DFT results

## Ga5As2Sb3 in I-4m2, tetragonal
HSE06 results
volume: 26.4 Å³/atom

## BaCoTe2O8 in C2/m
PBEsol results
volume: 16.0 Å³/atom

## VPt2S4Te2 in C2/m, monoclinic
rVV10 results
volume: 22.4 Å³/atom

## Mg3ZnGe2Si2O12 in P1
r2SCAN results
volume: 10.6 Å³/atom

## V2RhPd2 in I4/mmm, tetragonal
MACE-MPA-0 (machine-learned potential) results
volume: 14.3 Å³/atom

## cadmium(II) telluride (CdTe) in Pmmn, orthorhombic
r2SCAN results
volume: 38.2 Å³/atom
measured: CdTe (F-43m): volume 34.01 Å³/atom (diffraction)

## lutetium oxide chloride (LuOCl) in C2/m, monoclinic
rev-vdW-DF2 results
volume: 18.3 Å³/atom

## BaAg2GeS4 in I222
HSE06 results
volume: 24.0 Å³/atom
measured: BaAg2GeS4 (I-42m): volume 23.36 Å³/atom (diffraction)

## Sr2ZnPAs in Cmc21, orthorhombic
r2SCAN results
volume: 26.3 Å³/atom

## Cs3K2NaP3H3 in R3, rhombohedral
PBEsol results
volume: 28.8 Å³/atom

## Ba2ZnO3 in C2/c, monoclinic
HSE06 results
volume: 17.5 Å³/atom
measured: volume 17.36 Å³/atom (diffraction)

## V4Al5 in I4/mmm, tetragonal
PBEsol results
volume: 14.1 Å³/atom